DFT results

## MnGeO<sub>3</sub> [R3c], -3.6% biaxial strain in the (0001) plane
DFT-PBE results
maximum atom-resolved spin moment: 4.243 Bohr magnetons
total energy per atom referenced to zero strain: 36.07 meV per atom
average in-plane stress (tensile positive): -15.70 GPa
experiment: unstrained MnGeO3 (orthorhombic, Pbca): ordered moment = 4.27 μB (for Mn, 1.1 K, Mn II site)

## Cd2ZnSe3 [P3m1]
GW (G0W0 from LDA) results
calculated band gap: 1.15 eV
experiment: Cd2ZnSe3 (alloy, P63mc): band gap = 1.99 eV (295 K, photoluminescence)

## MnSe [P6<sub>3</sub>/mmc], +1% uniaxial strain along [0001], other dimensions held
DFT-PBEsol results
lowest Γ-point phonon frequency excluding acoustic modes (imaginary reported as negative): 96.21 1/cm

## Hf2TaS3Se3 [P3m1], -3.6% biaxial strain in the (0001) plane
PBE+D3(BJ) results
unit-cell parameter a: 3.442 Å
c lattice constant: 18.00 Å
ρ: 7.830 g/cm^3
mean nearest-neighbour (NN) spacing: 2.535 Å
minimum distance from Se to its nearest neighbors: 2.604 Å
d<sub>max</sub> from Se to its first coordination shell: 2.636 Å

## RbLaHf<sub>2</sub>O<sub>6</sub> [P4/mmm]
HSE06@PBE results
calculated minimum direct band gap: 5.382 eV

## GaP [R-3m]
DFT-PBEsol results
longitudinal wave speed c<sub>L</sub> in a polycrystal: 5.991 km s⁻¹
polycrystalline shear wave velocity: 3.569 km s⁻¹
Debye temperature from elastic wave velocities: 432.2 K
experiment: GaP (F-43m): longitudinal speed of sound = 6.32 km/s (298 K), transverse speed of sound = 3.75 km/s, Debye temperature = 446 K (300 K)

## HfZrSi<sub>2</sub>O<sub>8</sub> [I-4m2]
PET-OMat-S (machine-learned potential) results
volume: 11.1 Å³/atom

## MgLaCr5 [Pnma]
DFT-PBE results
volume: 17.5 Å³/atom